Computed values

antifluorite Li2O, P = 10 GPa | PET-OMAD-S (machine-learned potential) | atomic volume 7.2 Å^3/atom [experiment: Li2O (Fm-3m) at ambient pressure: volume = 8.18 Å³/atom (diffraction)]
AuCu6Pd (space group Fm-3m, no. 225) | EAM (force field) | atomic volume 12.9 Å^3/atom